Simulation summary

| formula | space group | system | method | remark | result | experimental value |
|---|---|---|---|---|---|---|
| FeRh2In | Pm-3m | - | PBEsol | - | density ρ 10.68 g/cc; mean NN distance 2.600 Å; a-axis lattice constant 6.163 Å | - |
| Ba3In2As2P2 | Cm | +1.5% biaxial strain in the (001) plane | r2SCAN | - | average volume per atom 32 A^3/atom | - |
| Fe2Pt2PdNi2 | C2/m | -0.5% uniaxial strain along [001] | PBEsol | - | a-axis lattice constant 8.196 Å; unit cell dimension b 3.744 Å; length of lattice vector c 5.881 Å; density ρ 13.51 g/cc; mean NN distance 2.554 Å; shortest Pd–neighbor distance in the first coordination shell 2.601 Å | - |
| Y3IrAl3SnGe | P-6 | -1.5% uniaxial strain along [11-20] | r2SCAN | - | DOS within ~0.2 eV of E_F 0.246 states/eV per atom; strain energy per atom 1.897 meV per atom; uniaxial stress (tension positive) -1.983 GPa | - |
| Sc2Fe2Zn | Immm | - | PET-OMat-S (machine-learned potential) | - | heat of formation -0.2 eV/atom | - |
| RhLi7 | Fm-3m | - | PBEsol | - | DOS within ~0.2 eV of E_F 0.403 states/eV per atom; isotropic shear modulus μ (Hill approximation) 11.12 GPa; VRH Young's modulus 29.58 GPa; elastic modulus C11 34.76 GPa; elastic modulus C12 26.11 GPa; elastic modulus C44 20.50 GPa | - |
| La3Y2AlO9 | P3m1 | - | MACE-MPA-0+D3(BJ) (machine-learned potential) | without LO-TO splitting | highest-frequency Γ mode without LO–TO splitting 644 1/cm | - |
| EuAuBi | P63/mmc | - | r2SCAN | doubtful: the average over energy may be far from the value at the Fermi level itself, and can even change the other way | DOS within ~0.2 eV of E_F 0.632 states/eV per atom; near-E_F spin polarization 92.81 % | - |
| Si2H8N2 | P21/c | at 2 GPa | MACE-MPA-0+D3(BJ) (machine-learned potential) | - | average volume per atom 10 A^3/atom | - |
| Cd3Zn3S2Se4 | Pm | +1.6% biaxial strain in the (001) plane | PBEsol | - | average volume per atom 25 A^3/atom | - |
| MnGaSbS | R3m | - | HSE06 | not the ground state | average volume per atom 26 A^3/atom | - |
| Nb2CoCu | I4/mmm | +1.5% uniaxial strain along [110] | MACE-MPA-0 (machine-learned potential) | - | average volume per atom 15 A^3/atom | - |
| MoWTiHf2N5 | Imm2 | - | MACE-MPA-0 (machine-learned potential) | - | heat of formation -1.1 eV/atom | - |
| Ba4AgAu2Bi | R3m | R3m order with 25% unlike pairs | PBEsol | - | heat of formation -0.6 eV/atom | - |
| RuGeO4 | Cmmm | - | BEEF-vdW | - | isotropic shear modulus μ (Hill approximation) 102.7 GPa; VRH Young's modulus 264.5 GPa; Voigt-Reuss-Hill Poisson ratio ν_VRH 0.287; longitudinal sound velocity v_l (polycrystalline) 7.400 km/s; polycrystalline transverse sound velocity 4.042 km/s; Debye temperature derived from elastic moduli 613.6 K | - |
| Hf2CAs | P63/mmc | -2% biaxial strain in the (0001) plane | r2SCAN | - | strain perpendicular to the (0001) plane 1.502 % | - |
| Rh2NiCu2Al5 | Cm | - | PBEsol | - | average volume per atom 14 A^3/atom | - |
| CoCu3 | Cmcm | spins 90° spiral | HSE06 | - | magnetic moment 0.0 μ_B/atom | - |
| Sc3Cu2Zn | P4/mmm | - | WC | - | heat of formation -0.3 eV/atom | - |
| Na2Ga2SeTe3 | Fmm2 | +2.4% biaxial strain in the (010) plane | PBEsol | - | average volume per atom 27 A^3/atom | - |
| SrAgAs | P-6m2 | - | r2SCAN | - | average volume per atom 25 A^3/atom | SrAgAs (P63/mmc): volume 24.55 Å³/atom (diffraction) |
| BaAl2HfO6 | R-3 | - | DD-r²SCANH | - | lowest photon energy hν with α ≥ 10 μm⁻¹ 8.149 eV; reflectivity at 589 nm 6.373 %; index of refraction at 589 nm 1.675; k (589 nm) 0.000; index of refraction at 193 nm 1.854; k (193 nm) 0.000 | - |
| NiRu7 | P-6m2 | -1% biaxial strain in the (10-10) plane | PBEsol | - | reflectivity at 589 nm 70.27 %; index of refraction at 589 nm 4.902; k (589 nm) 5.578; index of refraction at 193 nm 0.766; k (193 nm) 2.693 | - |
| Ni2In-type SrF2 | P63/mmc | at 6 GPa | PBEsol | - | average volume per atom 13 A^3/atom | SrF2 (Fm-3m) at ambient pressure: volume 15.54 Å³/atom (diffraction) |